With r2SCAN, we obtain for MgCdZnHgTe4 (Pmm2) (+2% uniaxial strain along [010], other dimensions held) a hole mass (harmonic mean over directions) of 0.228 m_e, an energy relative to the unstrained cell of 2.570 meV/atom and a uniaxial stress, positive in tension of 1.309 GPa.
Calculations on C12H12N2Te2 (#2) with HSE06+D3(BJ) (remark: doubtful: the cell may not be fully relaxed) yield a mean electron mass of 1.14 electron masses.
With PBEsol, we obtain for potassium hydrogen fluoride (KHF2) (#194) a computed band gap of 6.72 eV.
With WC, we obtain for TiHfGe2O8 (#82) ((001)-plane biaxial strain: +1.6%, cell clamped out of plane) an energy relative to the unstrained cell of 9.262 meV/atom and a mean in-plane stress, positive in tension of 9.209 GPa.
With PBEsol, we obtain for SnHgNa2SSe3 (#8) (remark: doubtful) a hole mass (harmonic mean over directions) of 1.005 m_e.
With PBEsol, we obtain for AgNb3Ta2 (#65) an elastic Debye temperature of 285.9 K.
With N12, we obtain for BaB2PbO6 (#148) a hole mass (harmonic mean over directions) of 3.110 m_e.
Calculations on Zr2K2O5 (#12) with MACE-MPA-0 (machine-learned potential) yield a bulk modulus of 47 GPa.
With PET-OMat-S (machine-learned potential), we obtain for Al4Ni5W (#123) (remark: without LO-TO splitting) a top optical phonon of 328 cm⁻¹.
As measured, unstrained Mg2Si (Fm-3m) has a highest zone-centre phonon of 266.9 cm⁻¹ (300 K, infrared-active TO mode). With PBEsol+D3(BJ), we obtain for dimagnesium silicide (Mg2Si) (#225) (under uniaxial strain of +0.8% in the [111] direction) (remark: without LO-TO splitting) a top optical phonon of 302 cm⁻¹.
Calculations on SnPt6Sr2 (#12) with PET-OMat-S (machine-learned potential) yield an energy of formation of -0.64 eV per atom.
Calculations on TiZrN2 (#12) with MS2 yield a density of states within about 0.2 eV of the Fermi level of 0.397 states/eV per atom.